First-principles data

VPdNi$_{2}$Ge$_{2}$ (#99) by DFT (PBEsol) => density of states within about 0.4 eV of the Fermi energy 0.903 states/eV per atom
HfScW$_{2}$VMo (#8) by WC => density of states within about 0.4 eV of the Fermi energy 1.172 states/eV per atom
Cu (Fm-3m) by PW91 => density of states within about 0.4 eV of the Fermi energy 0.321 states/eV per atom, Hill shear modulus 53.83 GPa, Young's modulus (Voigt–Reuss–Hill average) 144.4 GPa, elastic modulus C$_{11}$ 187.4 GPa, elastic modulus C$_{12}$ 134.5 GPa, elastic modulus C$_{44}$ 86.32 GPa; vs lab value: shear modulus 48.3 GPa (fcc), Young's modulus 124 GPa (wire), C11 168.4 GPa (single crystal, 300 K), C12 123 GPa (fcc, single crystal, 298 K), C44 75.4 GPa (fcc)
TiNbSi$_{4}$ (#5) by DFT (PBE) => density of states within about 0.4 eV of the Fermi energy 0.394 states/eV per atom
ThNiIn (#189), platinum substitutional on nickel (next to 3 In and 6 Th), 11.1% Pt-doped by rVV10 => density of states within about 0.4 eV of the Fermi energy 0.642 states/eV per atom
scandium monoselenide (#139), iodine substitutional on selenium, -1.6% (001) epitaxial strain, dopant fraction 1/16 by DFT (PBE) => density of states within about 0.4 eV of the Fermi energy 0.618 states/eV per atom
In$_{2}$PSb (#160), tin substitutional on antimony, 1-in-7 replacement by DFT (PBEsol) => density of states within about 0.4 eV of the Fermi energy 0.137 states/eV per atom
collapsed tetragonal Ca122, neutral vacancy on the iron sublattice, 25-site supercell by DFT (PBEsol) => density of states within about 0.4 eV of the Fermi energy 0.691 states/eV per atom